Computed values

Compound & Symmetry & Case & Method & Remark & Computed Eg^dir [eV] & expt. \\
\hline
Cs2TiF4Cl2 & C2/m & (010) surface, 6.9 Å film & HISS+SOC & - & 5.709 & - \\
Sn3S4Se2 & R3 & - & HISS & - & 2.481 & - \\
(10-10)-oriented AlGeO3 surface & P-31m, #162 & 16.8 Å slab & HSE06 & - & 4.704 & - \\
(110)-oriented InNbO4 surface & C2/m, #12 & 11.1 Å slab & r²SCAN+rVV10 & - & 3.934 & - \\
SrBe2N2 & I4/mcm & (100) surface, 5.6 Å film & PBEsol & - & 1.320 & - \\
(11-20)-oriented KCaBiI6 surface & P312, #149 & 15.8 Å slab & HSE06 & - & 2.999 & - \\
2H-CdI2 & P-3m1 & sheet, 2 layers & PBE0@PBE & - & 4.213 & CdI2 (P63mc): smallest direct gap 3.8 eV (at an unstated temperature, by optical reflectivity, on a single crystal) \\
(110)-oriented Ca2Ti2SnO8 surface & C2/m, #12 & 5.3 Å slab & vdW-DF2 & - & 3.206 & - \\
(101)-oriented β-Ag2CdI4 surface & I-42m, #121 & 22.7 Å slab & HSE06 & - & 3.119 & - \\
(100)-oriented KP surface & P2_12_12_1, #19 & 9.0 Å slab & HSE06 & - & 0.443 & - \\
Ga3PAs2 & Cmc21 & - & r²SCAN+SOC & - & 1.109 & - \\
InGa4NAs4 & Cm & (010) surface, 7.8 Å film & optB88-vdW & - & 1.013 & - \\
CaZn2P2 & P-3m1 & (10-11) surface, 12.3 Å film & HSE06@PBE & - & 1.845 & - \\
PdF4 & - & (100)-oriented slab, about 12 Å thick, with chlorine in place of the outermost fluorine & HISS & - & 1.929 & - \\
(001)-oriented Sr5Se4Te surface & I4/m, #87 & 6.3 Å slab & BEEF-vdW & - & 2.420 & - \\
AgGaP2Se6 & P-31c, #163 & 2D sheet, 2-layer stack & SCAN & - & 1.212 & bulk AgGaP2Se6 (α, orthorhombic, Pbca): band gap 2.6 eV \\
HfS2 & R-3m & sheet, 2 layers & mTASK & - & 3.100 & - \\
(110)-oriented Fr2RbLuF6 surface & Fm-3m, #225 & 10.2 Å slab & HISS & - & 7.710 & - \\
(010)-oriented SnSi6C surface & Cm, #8 & 5.5 Å slab & PBEsol & doubtful: the gap is so narrow that the bands may be crossed or inverted & 0.246 & - \\
(010)-oriented CsPdBr3 surface & C2/m, #12 & 21.4 Å slab & HSE12+SOC & - & 3.177 & - \\
(11-20)-oriented RbLuO2 surface & P6_3/mmc, #194 & 8.5 Å slab & HSE06 & - & 2.743 & - \\
Al3B2As5 & R3m & (11-20) surface, 5.6 Å film & HSE06 & - & 0.717 & - \\
RbAgS3 & - & (001)-oriented slab, ~10 Å thick, indexed on the ordered crystal's axes, outermost S replaced by O & vdW-DF2 & - & 1.385 & - \\
(10-10)-oriented alpha-GaF3 surface & - & 5.8 Å slab & HISS & - & 7.851 & bulk GaF3 (R-3c): band gap 9.8 eV \\
(11-20)-oriented KCaBr3 surface & R-3, #148 & 7.6 Å slab & HSE06 & - & 5.491 & - \\
Fr2RbSb & P6_3/mmc, #194 & - & r2SCAN & doubtful: the gap is so narrow that the bands may be crossed or inverted & 0.348 & - \\
Ba2YO3F & P4/nmm & - & PBEsol & - & 3.421 & - \\
(100)-oriented MgHg2Se3 surface & Imm2, #44 & 6.5 Å slab & HSE06 & - & 2.066 & - \\
(11-20)-oriented Ge3Si2C surface & P3m1, #156 & 3.7 Å slab & r2SCAN & - & 0.905 & - \\
Cs2PbCl2At2 & I4/mmm & (100) surface, 8.5 Å film & HSEsol & - & 2.942 & - \\
(100)-oriented NaCdPS4 surface & I-4, #82 & 9.6 Å slab & PBEsol & - & 2.501 & - \\
(100)-oriented HgZn2SSe2 surface & I-4m2, #119 & 6.0 Å slab & HSE06 & - & 2.065 & - \\